hafnium oxide (Pca21), uniaxial strain ε = +0.8% along [100] by PBEsol → volume 11.1 Å³ per atom [experiment: unstrained HfO2 (P21/c): volume 11.53 Å³/atom (diffraction)]
ordered Hf0.2Ti0.8Se2 (P-3m1), (0001)-plane biaxial strain: +1.6% by PBE+D3(BJ) → volume 21.7 Å³ per atom
ordered Sc0.5Ga0.5N (R-3m) by r2SCAN+rVV10 → volume 10.4 Å³ per atom
InTaAs2Cl2 (Pm), -1.6% biaxial strain in the (001) plane by optB88-vdW → volume 26.1 Å³ per atom
Y3CF5 (P-62m), at 4 GPa by r2SCAN → volume 13.7 Å³ per atom
InAlN2 (I-42d) by PET-OMAD-S+D3(BJ) (machine-learned potential) → volume 12.5 Å³ per atom
NbNiGe2Si2 (F222) by PBE → volume 14.9 Å³ per atom
Zr3SiO8 (P2/m) by PBE → volume 11.8 Å³ per atom
Nb4CAs3 (P3m1) by PET-MAD-S 1.6 (machine-learned potential) → volume 16.0 Å³ per atom
MnCoAl2 (P4/mmm) by MACE-MPA-0 (machine-learned potential) → volume 12.2 Å³ per atom
AlPtCu2 (P2/m) by SCAN → volume 12.8 Å³ per atom
rhombohedral potassium niobate (R3m) by vdW-DF-C09 → volume 12.8 Å³ per atom [experiment: KNbO3 (P4mm): volume 12.98 Å³/atom (diffraction)]